DFT results

| Formula | Symmetry | Theory | Remark | Result | measured |
|---|---|---|---|---|---|
| NaRhTeO6 | P-31c | r²SCAN + SOC | - | Rh orbital moment for magnetization along the c axis 0.046 μ_B; O orbital moment for magnetization along the c axis 0.004 μ_B; Rh orbital moment for magnetization along [1 −1 0] 0.094 μ_B; O orbital moment for magnetization along [1 −1 0] 0.005 μ_B | - |
| Mo4La3O16F | P-1, triclinic | DFT-r2SCAN | - | modulus of rigidity 26.8 GPa; Young's modulus (Y) 70.5 GPa; Poisson's ratio σ 0.32; D_calc 4.80 g/cm^3; bulk modulus of elasticity 63.5 GPa; universal elastic anisotropy (AU) 1.2 | - |
| ZnNiOS | P63mc | DFT-r2SCAN | - | average spin moment per Ni atom including induced moments 2 μ_B | - |
| SrMgZnSn2 | P4/nmm | DFT-r2SCAN | - | ρ × λ (worst axis) 182 ×10⁻¹⁶ Ω m² | - |
| half-Heusler BiNiMg | F-43m, cubic | DFT-r2SCAN | - | wavelength of the reflectance dip 600 nm; dip reflectivity R_dip 16 % | - |
| C24H30Fe4O14 | P-1 | r²SCAN+rVV10 | - | hole effective mass along the a axis 9.6 m_0 | - |
| WTa | Cmme, orthorhombic | DFT-r2SCAN | - | ρ × λ (worst axis) 9.04 ×10⁻¹⁶ Ω m² | - |
| V2Ca3O7 | Cm, monoclinic | r²SCAN+U shifted to the HSE06 gap | - | long-wavelength limit of the optical refractive index n∞ 2.28; ε_inf 5.18; n(589 nm) 2.57; birefringence Δn at long wavelengths 0.180; optical birefringence at 589 nm 0.554; absorption threshold for vertical transitions at α = 1 μm⁻¹ 2.25 eV | - |
| La4MgZn5 | P4/mmm | DFT-r2SCAN | - | elastic tensor component C11 63.9 GPa; elastic tensor component C12 39.3 GPa; elastic tensor component C13 39.7 GPa; elastic tensor component C33 77.2 GPa; elastic tensor component C44 23.3 GPa; elastic tensor component C66 36.9 GPa | - |
| Pt6Mg5Ge | Cmmm, orthorhombic | DFT-r2SCAN | - | small-sphere absorption in water over the 400–700 nm range 18 μm²/μm³; small-sphere absorption in water over the 700–1350 nm range 5.0 μm²/μm³ | - |
| Hf2ScSr3O9 | P-3m1, trigonal | DFT-r2SCAN | - | 3d orbital population per Sc atom (occupied states) 1.2; Sc 3d-band center vs. EF (occupied states) -2.34 eV; 5d orbital population per Hf atom (occupied states) 1.8; Hf 5d-band center vs. EF (occupied states) -2.89 eV; 2p orbital population per O atom (occupied states) 5.0; O 2p-band center vs. EF (occupied states) -1.74 eV | - |
| Mn2GeTe4 olivine | - | r²SCAN+rVV10 | - | formation energy from the elements -0.32 eV/atom | - |
| Zr2Zn2Ga | P4/mbm | DFT-r2SCAN | - | formation energy from the elements -0.41 eV/atom | - |
| La5AuGa4Al15 | I4mm | DFT-r2SCAN | - | ρ × λ (worst axis) 23.6 ×10⁻¹⁶ Ω m² | - |
| Ni2CoV3P6O24 | P1, triclinic | r²SCAN+U | - | modulus of rigidity 58.2 GPa; Young's modulus (Y) 154 GPa; Poisson's ratio σ 0.32; D_calc 3.53 g/cm^3; bulk modulus of elasticity 145 GPa; universal elastic anisotropy (AU) 0.21 | - |
| Al11Ca | I41/amd, tetragonal | DFT-r2SCAN | metallic, and in good metals electrons carry most of the heat | Pugh's ductility index (B/G) 3.30; speed of sound (longitudinal) 6.40 km/s; sound velocity vT (shear mode) 2.97 km/s; Debye velocity 3.35 km/s; TD 379 K; minimum phonon thermal conductivity 1.0 W/mK | - |
| Mg4Zn | I4/m | DFT-r2SCAN | - | elastic tensor component C16 3.5 GPa | - |
| ZnNiZr | P-62m, hexagonal | DFT-r2SCAN | - | formation energy from the elements -0.45 eV/atom | - |
| NiFeLaAs2 | I-4m2, tetragonal | DFT-r2SCAN | - | bulk modulus B 94 GPa | - |
| Co5Ni | Cm | DFT-r2SCAN | - | elastic tensor component C11 382 GPa; elastic tensor component C12 141 GPa; elastic tensor component C13 141 GPa; elastic tensor component C22 378 GPa; elastic tensor component C23 179 GPa; elastic tensor component C33 344 GPa | - |
| Ni4Ti2ZrAs4 | Pm, monoclinic | DFT-r2SCAN | - | bulk modulus B 148 GPa | - |
| Li3AlMo2O14As2 | P-1, triclinic | DFT-r2SCAN | - | atomic volume 11.1 A^3/atom | volume = 11.31 Å³/atom (298 K, diffraction) |
| Mg8ScY2 | C2/m, monoclinic | DFT-r2SCAN | - | unscreened Drude plasma energy 3.09 eV; smallest principal Drude plasma energy ħω_p 2.79 eV; position of the lowest plasmon resonance 11.32 eV; LSPR quality factor −ε′/ε″ (λ = 633 nm) 0.55; total solar absorptance of an opaque surface 33 %; T_vis of a 10 nm film 26 % | - |
| ZnCa3O4 | Pmn21, orthorhombic | DFT-r2SCAN | - | electric field gradient Vzz at Zn 2.84 ×10²¹ V/m²; Zn-site field-gradient asymmetry parameter 0.34; absolute value of the nuclear quadrupole coupling constant of zinc 8.38 MHz; highest nuclear quadrupole resonance frequency of zinc 2.46 MHz | - |